Calculated properties

| Compound | Space group | Case | Theory | Result | measured |
|---|---|---|---|---|---|
| KBaCu2As2 | P-3m1 | wavelength: 633, thickness: 10 | r2SCAN, from the optical spectrum | free-carrier plasma frequency ωp 3.36 eV | - |
| CsPdPtSe3 | C2/m | gap: own, wavelength: 589, thickness: 500 | r2SCAN+rVV10 with independent particles and r2SCAN+rVV10's gap, where absorption reaches 1 per μm | absorption onset (α = 1 μm⁻¹) 1.36 eV | - |
| ThAsPo2 | Cmcm | - | r2SCAN+rVV10, for the best-conducting or the mean polarisation | energy ħω_pl of the lowest plasma resonance (highest-conductivity or mean polarisation) 15.31 eV | - |
| calcium bromide chloride (CaBrCl) | Pca21 | - | r2SCAN+rVV10 | ΔHf -2.52 eV atom⁻¹ | - |
| KTlC4 | P-3m1 | - | r2SCAN+rVV10, from the optical spectrum | free-carrier plasma frequency ωp 3.14 eV | - |
| Ca2InTe2I3 | P3m1 | - | r2SCAN+rVV10 | magnetic moment per atom 0.00 μB per atom | - |
| Na5AgBiAs | P-6m2 | - | r2SCAN | ΔHf -0.44 eV atom⁻¹ | - |
| LiBiS2 | Fd-3m | - | HSE06 | calculated minimum direct band gap 2.69 eV; calculated density 5.44 g cm⁻³ | - |
| NaAuS | Cmcm | element: Na | r2SCAN+rVV10 | lowest phonon frequency ω_min across Γ (acoustic modes excluded) and the cell-doubling q-points in vdW-inclusive r2SCAN 24 cm^-1 | - |
| AgMoO2(AsO4) | Pnma | - | r2SCAN with independent particles and HSE06's gap | high-frequency dielectric constant ε∞ in the independent-particle approximation 4.21; Abbe value 20.2; spread in the absorption edge across light polarizations 0.02 eV; α at λ = 589 nm 0.00 per μm | - |
| LiMgB | Pnma | - | r2SCAN | volume per atom 14.8 Å^3/atom | - |
| AgCrGeS4 | Pm | - | r2SCAN | magnetic moment per atom 0.00 μB per atom | - |
| Tl2Mn2O7 | Fd-3m | - | HSE06 | ΔHf -1.16 eV atom⁻¹ | - |
| InI | Cmcm | - | r2SCAN+rVV10 | calculated hydrostatic band-gap deformation potential (∂Eg/∂ ln V) 5.21 eV; pressure coefficient of the energy gap (dE_g/dp) -273.0 meV per GPa; calculated dE_g^dir/d ln V 3.42 eV | - |
| orthorhombic InS | Pnnm | - | rev-vdW-DF2 | calculated band gap Eg 0.73 eV | band gap = 2.11 eV (orthorhombic, single crystal, 10 K, optical absorption) |
| zinc indium selenide (ZnIn2Se4) | Amm2 | - | optB86b-vdW | volume per atom 27.4 Å^3/atom | ZnIn2Se4 (I-4): volume = 26.60 Å³/atom (diffraction) |